Computed values

When the Ho-Zn compound HoZn₂ in Imma is calculated with r2SCAN meta-GGA, the formation energy is -0.46 eV/atom.
We ran HSE06 hybrid DFT on the magnesium vanadium oxide MgV₂O₅ in Cmcm and found that its formation energy is -2.71 eV/atom.
We ran r2SCAN+rVV10 on the cadmium niobium oxide CdNb₂O₆ in Pbcn and found that its formation energy is -2.65 eV/atom.
We ran r2SCAN+rVV10 on Nd4ZnTe3 in Pm-3m and found that its formation energy is -1.34 eV/atom.
When the niobium antimonide Nb₅Sb₄ in I4/m is calculated with r2SCAN meta-GGA, the formation energy is -0.37 eV/atom.
When Mo is calculated with r2SCAN meta-GGA, the formation energy is 0.00 eV/atom.
We ran r2SCAN+rVV10 on RuIn₃₂As₇P₂₄ in P1 and found that its formation energy is -0.29 eV/atom.
We ran r2SCAN+rVV10 on the calcium bismuth selenide Ca₃Bi₂Se₆ in R3̄m and found that its formation energy is -1.46 eV/atom.
We ran PBE0 on the barium lanthanum fluoride BaLa₂F₈ in P1̄ (no spin) and found that its formation energy is -4.29 eV/atom.
When the cesium yttrium sulfide CsYS₄ in P4/nbm is calculated with r2SCAN+rVV10, the formation energy is -1.47 eV/atom.
When stannite-type CuZn₂InS₄ is calculated with r2SCAN meta-GGA, the formation energy is -0.81 eV/atom.
Measurements on La4Sb3 (I-43d) find a formation enthalpy of -832.1 kJ/mol (300 K, direct-reaction isoperibol calorimetry). We ran DFT (PBEsol) on anti-Th3P4-type La₄Sb₃ and found that its formation energy is -1.15 eV/atom.